rock-salt SnTe [Fm-3m] was studied in BLYP, where its aggregate shear modulus equals 23.6 GPa, its polycrystalline Young's modulus E equals 57.1 GPa, its polycrystalline Poisson's ratio ν equals 0.210, its elastic stiffness c11 equals 86.1 GPa, its elastic stiffness c12 equals 6.2 GPa and its elastic stiffness c13 equals 6.2 GPa. Experimentally, it has a shear modulus of 20.8 GPa (isotropic average of measured elastic constants), a Young's modulus of 51.2 GPa (ultrasonic pulse echo), a Poisson's ratio of 0.3 (ultrasonic pulse echo), a C11 of 112.5 GPa (298 K) and a C12 of 7.5 GPa (298 K).
pseudowollastonite-type strontium metasilicate was studied in r2SCAN+rVV10, where its cohesive energy equals 6.37 eV/atom.
iron(II) metasilicate (FeSiO3) [Pbca, No. 61] was studied in r2SCAN+U, where its E_f equals -2.48 eV/atom. As measured, FeSiO3 (Pbca) has a formation enthalpy of -1195 kJ/mol (298.15 K, critical evaluation of calorimetric and phase-equilibrium data).
Cs2CdGe3Se8 [P212121, No. 19] (on the r2SCAN+rVV10 structure) was studied in HSE, where its theoretical lowest direct bandgap equals 2.44 eV. Measurements on it find a band gap of 2.49 eV (orthorhombic).
Within LAK, AlB2-type NbB2 [P6/mmm] is found to have a lattice constant a of 3.113 angstrom and a cell parameter along the c axis of 3.363 angstrom. When it is measured, a = 3.089, c = 3.303 Å (AlB2 type (C32), ideal composition, X-ray diffraction).
Within r2SCAN+D4, alpha-Cs3Sb2Cl9 [P321] is found to have an E_f of -1.69 eV/atom.
Within revTPSS, Sr2Si5N8 [Pmn21, No. 31] is found to have an E_f of -1.26 eV/atom.
Within GGA-PBE, bcc elemental potassium is found to have an aggregate shear modulus of 1.24 GPa, a polycrystalline Young's modulus E of 3.33 GPa, a polycrystalline Poisson's ratio ν of 0.346, an elastic stiffness c11 of 4.1 GPa, an elastic stiffness c12 of 3.4 GPa and an elastic stiffness c13 of 3.4 GPa. In the lab, K (Im-3m) shows a shear modulus of 1.3 GPa (bcc), a Young's modulus of 3.5 GPa (bcc, 83 K), a Poisson's ratio of 0.35 (bcc, 298 K, annealed), a C11 of 4.16 GPa (6 K) and a C12 of 3.14 GPa (bcc, single crystal, 298 K).
diopside (calcium magnesium disilicate) [C2/c, No. 15] was studied in revPBE+D3 (remark: of the electrons alone, at long wavelengths), where its refractive index (RI) equals 1.73 and its double refraction equals 0.0424. Experiment gives CaMgSi2O6 (C2/c) a refractive index of 1.695 (powder, white light) and a size of the birefringence of 0.03 (diopside, single crystal, at 589 nm, natural mineral, gamma minus alpha).
rhodochrosite (manganous carbonate) was studied in r2SCAN+D3 (remark: D3 may have made this false), where its lattice constant a equals 4.763 angstrom and its cell parameter along the c axis equals 15.475 angstrom. Experiment gives MnCO3 (R-3c) a = 4.772, c = 15.637 Å (diffraction).
Within vdW-DF2, A-type Pr2O3 [P-3m1] is found to have an E_f of -3.64 eV/atom. In the lab, Pr2O3 (P-3m1) shows a formation enthalpy of -1823.4 kJ/mol (hexagonal, 298 K).
Within vdW-DF2, rhombohedral TiF3 [R-3c] is found to have a magnetic moment per atom of 0.25 μ_B/atom.
Within PBE+D3, chalcopyrite silver gallium disulfide is found to have a static k value of 9.9. When AgGaS2 (I-42d) is measured, the static permittivity is 8.37 (chalcopyrite).
Within vdW-DF2, BaLa2In2Se7 [Pbam, No. 55] is found to have a mean atomic volume of 30.9 A^3/atom.
double perovskite Sr2YbNbO6 was studied in BLYP, where its E_f equals -3.09 eV/atom.
Tl2Ba2CaCu2O8 [I4/mmm] was studied in optB86b-vdW, where its theoretical bandgap energy equals 0.00 eV.
Within RPBE, K2CrO4 [Pnma] (remark: it relaxed far from the starting structure) is found to have a lattice constant a of 8.048 angstrom, a lattice constant b of 6.298 angstrom and a cell parameter along the c axis of 10.909 angstrom. When it is measured, a = 7.663, b = 5.922, c = 10.388 Å (diffraction, on the paper's own axes).
Within r2SCAN0, layered LiCoO2 [R-3m] is found to have an elastic stiffness c33 of 266 GPa, an elastic stiffness c44 of 73.1 GPa and an elastic stiffness c66 of 170 GPa.
disilicon dinitride oxide (Si2ON2) [Cmc21, No. 36] was studied in DFT-LDA, where its aggregate shear modulus equals 94.3 GPa, its polycrystalline Young's modulus E equals 227 GPa, its polycrystalline Poisson's ratio ν equals 0.205, its elastic stiffness c11 equals 305 GPa, its elastic stiffness c12 equals 76.1 GPa and its elastic stiffness c13 equals 49.5 GPa. Experiment gives it a shear modulus of 92 GPa (ceramic, hot-pressed), a Young's modulus of 216.5 GPa (polycrystal, 100% dense, ultrasonic pulse-echo overlap and resonance) and a Poisson's ratio of 0.2 (ceramic, hot pressed with 5 wt% MgO, 99% dense).
Within optB86b-vdW, L12 ScRh3 is found to have a magnetic moment per atom of 0.00 μ_B/atom.
CsYHgSe3 [Cmcm] was studied in r2SCAN+D3, where its theoretical lowest direct bandgap equals 1.88 eV. Measurements on it find a band gap of 2.54 eV (single crystal, (001) face, single-crystal optical absorption).
Within MS2, γ-titanium monoaluminide [P4/mmm, No. 123] is found to have an incompressibility of 115 GPa. In experiments on TiAl (γ, P4/mmm), the bulk modulus is 111 GPa.
rock-salt sodium bromide [Fm-3m, No. 225] (on the r2SCAN+rVV10 structure) was studied in r2SCAN+rVV10 with independent particles and HSE06's gap, where absorption reaches 1 per μm, where its theoretical optical bandgap equals 5.51 eV. As measured, NaBr (Fm-3m) has a band gap of 7.5 eV (rock-salt, approximate).
Tl2TeBr6 [P4/mnc, No. 128] was studied in rev-vdW-DF2, where its lattice constant a equals 7.307 angstrom and its cell parameter along the c axis equals 11.090 angstrom. As measured, it has a = 7.468, c = 10.682 Å (diffraction).
BiMn2O5 [Pbam, No. 55] was studied in r2SCAN, with HSE06's ε∞, where its static k value equals 26.1.
β-strontium carbodiimide [R-3m, No. 166] was studied in rVV10, where its E_f equals -0.94 eV/atom. As measured, SrCN2 (phase not stated) has a formation enthalpy of -72.5 kcal/mol, or -0.786 eV/atom (298 K).
Within r2SCAN+D3, AlB2-type manganese diboride is found to have a Mn spin moment of 2.85 μB. In experiments on MnB2 (P6/mmm), the ordered moment is 2.6 μB (powder, for Mn, neutron diffraction).
calcite CaCO3 [R-3c] was studied in r2SCAN+D4, Reuss's bound, as under hydrostatic pressure, where its incompressibility equals 81 GPa. When it is measured, the bulk modulus is 76.8 GPa (calcite).
Within DFT-LDA, eulytite (bismuth orthosilicate) (remark: of the electrons alone, at long wavelengths) is found to have a refractive index (RI) of 2.08 and a double refraction of 0.000. In the lab, it shows a refractive index of 2.05 (eulytine, at 589 nm).
beta-K2SO4-type thallous selenate was studied in RPBE (remark: it relaxed far from the starting structure), where its mean atomic volume equals 28.3 A^3/atom. When it is measured, the volume is 18.84 Å³/atom (291 K, diffraction).
Within SCAN, TlCuSe2 [I-42d] is found to have a mean atomic volume of 25.4 A^3/atom. As measured, it has a volume of 24.81 Å³/atom (diffraction).
Within rVV10, wurtzite gallium mononitride [P63mc, No. 186] is found to have a theoretical lowest direct bandgap of 1.48 eV. Experiment gives GaN (P63mc) a band gap of 3.4 eV (hexagonal).